DFT results

r2SCAN meta-GGA predicts that Hf3InC (Pm-3m) has a V/N of 18 Å³ per atom.
r2SCAN+rVV10 gives tetragonal ordered LiIn0.5Al0.5Te2 (I-4) a V/N of 31 Å³ per atom.
r2SCAN meta-GGA predicts that Ba3SrN2F2 (Cm) has a V/N of 22 Å³ per atom.
r2SCAN meta-GGA gives monoclinic Mn3Al4Si2 (C2) a V/N of 13 Å³ per atom.
r2SCAN meta-GGA gives BaMgH4 (Cmcm) a V/N of 14 Å³ per atom.
r2SCAN meta-GGA gives orthorhombic Ti2NbC3 (Pnma) a V/N of 11 Å³ per atom.
r2SCAN+rVV10 gives tetragonal Y2SiSe (I4_1/amd) a V/N of 24 Å³ per atom.
r2SCAN meta-GGA predicts that trigonal Sr3ZnNb2O9 (P-3m1) has a V/N of 13 Å³ per atom.
r2SCAN+U predicts that ScWO4 (P2/c) has a V/N of 11 Å³ per atom.
HSE06 hybrid DFT gives Ca5MnO6 (C2/m) a V/N of 13 Å³ per atom.
r2SCAN+rVV10 gives monoclinic LaCF (C2/m) a V/N of 16 Å³ per atom.
Experiment gives Li2O (Fm-3m) a volume of 8.26 Å³/atom (diffraction). r2SCAN meta-GGA gives cubic Li2O (Fm-3m) a V/N of 8 Å³ per atom.
DFT-LDA gives orthorhombic NaPd3H2 (Cmmm) a V/N of 11 Å³ per atom.
r2SCAN meta-GGA gives rhombohedral YTcI (R-3m) a V/N of 30 Å³ per atom.
r2SCAN meta-GGA predicts that hexagonal Ba3CrSe5 (P6_3/mcm) has a V/N of 28 Å³ per atom.
HSE06+D3 gives tetragonal ordered CdTe0.2S0.8 (I-4m2) a V/N of 26 Å³ per atom.
DFT (PBEsol) gives Ti2Re (I4/mmm) a V/N of 15 Å³ per atom.
DFT (PBEsol) predicts that Nb3AlC2 (P63/mmc) has a V/N of 13 Å³ per atom.
vdW-DF-cx predicts that trigonal Bi2Al2Te5 (P-3m1) has a V/N of 29 Å³ per atom.
r2SCAN meta-GGA predicts that trigonal SrCd2As2 (P-3m1) has a V/N of 26 Å³ per atom.
r2SCAN meta-GGA predicts that monoclinic Dy7AlS5 (C2/m) has a V/N of 23 Å³ per atom.
Experimentally, HfW2 (Fd-3m) has a volume of 18.08 Å³/atom (diffraction). r2SCAN meta-GGA predicts that C15 HfW2 (Fd-3m) has a V/N of 18 Å³ per atom.
r2SCAN+U predicts that Cu(IO3)2 (P21) has a V/N of 15 Å³ per atom.
Experimentally, LaGaO3 (Pnma) has a volume of 11.74 Å³/atom (diffraction). HSE06 hybrid DFT gives LaGaO3 (Pm-3m) a V/N of 12 Å³ per atom.